DFT results

compound & symmetry & case & functional & remark & result & experimental value \\
\hline
NaCoF4 & Cmmm & -1.5% biaxial strain in the (001) plane, other dimensions held & DFT (PBE) & - & largest spin moment on one atom 3.195 μB & - \\
orthorhombic Au1 F4 In1 & Cmmm & - & B3LYP & - & computed smallest direct gap 1.762 eV & - \\
trigonal Cd1 Mg3 Se6 Zn2 & P3m1 & - & DFT (PBEsol) & - & density 4.336 g/cm³; mean distance to the nearest neighbour 2.511 Å; lattice constant a 4.140 Å; lattice constant c 20.38 Å; mean distance from the Se site to its 4 nearest neighbours 2.541 Å & - \\
tetragonal ordered Al0.25Sc0.5In0.25N & I4/mmm & - & DFT (PBEsol) & doubtful & lowest optical phonon at the zone centre (negative if imaginary) -63.67 cm⁻¹; mean electronic relative permittivity 9.492 & - \\
cubic Hg1 P4 Pb3 V1 & P-43m & under 8 GPa & MACE-MPA-0 (machine-learned potential) & - & volume 24 Å³/atom & - \\
rhombohedral ordered GaP0.25As0.75 & R3m & under uniaxial strain of -4.5% in the [0001] direction & DFT (PBE) & - & mean electron effective mass 0.13 m_e & GaP0.25As0.75 (alloy, F-43m): electron mass 0.15 m_e (5.7e+18 carriers per cm³, 300 K, n-type, reflectivity and Faraday rotation) \\
CoRh2O4 & Fd-3m & - & r2SCAN meta-GGA & - & net magnetic moment 0.4 μB/atom & - \\
monoclinic Br4 Ca1 Cd1 & C2/m & - & PBE+D3(BJ) & - & formation energy -1.7 eV/atom & - \\
Sr2GdMoO6 & P21/c & - & PBE+U & - & lattice constant a 5.900 Å; lattice constant b 6.006 Å; lattice constant c 10.10 Å; β of the conventional cell 125.4 ° & - \\
MgZnO2 & P3m1 & +1% biaxial strain in the (10-10) plane & rigid-ion Morse (force field) & - & energy relative to the unstrained cell 0.996 meV/atom; mean in-plane stress, positive in tension 1.357 GPa & - \\
fcc Ir & Fm-3m & - & PW91 & - & volume 15 Å³/atom & volume 14.15 Å³/atom (diffraction) \\
cubic Ge1 Ti1 & Fm-3m & - & DFT (PBE) & - & volume 18 Å³/atom & - \\
hexagonal Li6 N1 Sb1 & P-6m2 & - & DFT (PBEsol) & - & volume 14 Å³/atom & - \\
Mo1 Se1 Ta1 Te3 & - & two-dimensional structure, in-plane uniaxial ε = +2%, ⊥ shortest lattice translation & LDA+SOC & - & density of states within about 0.2 eV of the Fermi level 0.725 states/eV per atom & - \\
tetragonal ordered InP0.5As0.5 & P-4m2 & [100] axis strained by +3%, remaining dimensions unchanged & MACE-MPA-0 (machine-learned potential) & - & energy relative to the unstrained cell 7.538 meV/atom; uniaxial stress, positive in tension 2.792 GPa & - \\
VPtS2Se2 & P2/m & - & r2SCAN+rVV10 & - & density of states within about 0.2 eV of the Fermi level 0.447 states/eV per atom; spin polarisation near the Fermi level 59.22 %; largest spin moment on one atom 1.471 μB & - \\
Na2S & Pnma & - & DFT (PBE) & - & density 1.990 g/cm³; mean distance to the nearest neighbour 2.793 Å; lattice constant a 7.163 Å; lattice constant b 4.328 Å; lattice constant c 8.401 Å; shortest distance from Na to another atom 2.755 Å & Na2S (fluorite, Fm-3m): density 1.85 g/cm³ (X-ray) \\
hexagonal Al1 Nb1 W1 & P-6m2 & - & DFT (PBEsol) & without LO-TO splitting & highest zone-center phonon frequency 261 cm-1 & - \\
Ag2S & Pn-3m & - & PBE0@PBE & - & computed band gap 3.3 eV & Ag2S (α): band gap 0.9 eV (bulk, approximate) \\
hexagonal As4 I1 K1 O6 & P6/mmm & - & GW (G0W0@PBE) & - & computed band gap 4.2 eV & - \\
Rb2PbClF6 & Fm-3m & - & TPSS & - & density of states within about 0.2 eV of the Fermi level 0.872 states/eV per atom & - \\
rhombohedral ordered Cd0.75Mg0.25S0.75Se0.25 & R3m & - & DFT (PBEsol) & - & bulk modulus 58 GPa & - \\
monoclinic Al5 Ga1 N3 P3 & Cm & +0.5% biaxial strain parallel to (001) & DFT (PBEsol) & - & lattice constant a 12.61 Å; lattice constant b 3.496 Å; lattice constant c 8.469 Å; density 3.155 g/cm³; mean distance to the nearest neighbour 2.058 Å; shortest distance from P to its first shell of neighbours 2.239 Å & - \\
KNbO3 & Pm-3m & +2.25% biaxial strain in the (001) plane & DFT (PBEsol) & without LO-TO splitting & highest zone-center phonon frequency 486 cm-1 & unstrained KNbO3 (cubic, Pm-3m): highest zone-centre phonon 826 cm⁻¹ (710 K, LO3 mode, IR reflectance) \\
Ge2SiN4 & R3m & -0.75% biaxial strain in the (0001) plane & PBE+D3 & - & hole mass (harmonic mean over directions) 0.706 m_e & - \\
hcp Hf & P63/mmc & - & DFT (PBE) & - & density of states within about 0.2 eV of the Fermi level 0.787 states/eV per atom & - \\
orthorhombic Ir1 Pt1 Ta1 W1 & Pmm2 & under 12 GPa & DFT (PBE) & - & density of states within about 0.2 eV of the Fermi level 0.652 states/eV per atom; mean Fermi velocity 4.303 10⁵ m/s & - \\
Au3Pd4Sn2 & P-3m1 & - & DFT (PBEsol) & without LO-TO splitting & highest zone-center phonon frequency 185 cm-1 & - \\
orthorhombic Hf1 O8 Ti2 W1 & C222 & - & revPBE & - & computed band gap 0.0 eV & - \\
rocksalt VO & - & - & WC & - & density of states within about 0.2 eV of the Fermi level 1.150 states/eV per atom; mean Fermi velocity 4.449 10⁵ m/s & - \\
hexagonal Mn5 Si3 & P63/mcm & - & DFT (PBEsol) & - & density of states within about 0.4 eV of the Fermi level 1.169 states/eV per atom & - \\
tetragonal Au1 Zn2 & I4/mmm & under uniaxial strain of +0.75% in the [110] direction & vdW-DF-cx & - & lowest optical phonon at the zone centre (negative if imaginary) 122.3 cm⁻¹ & - \\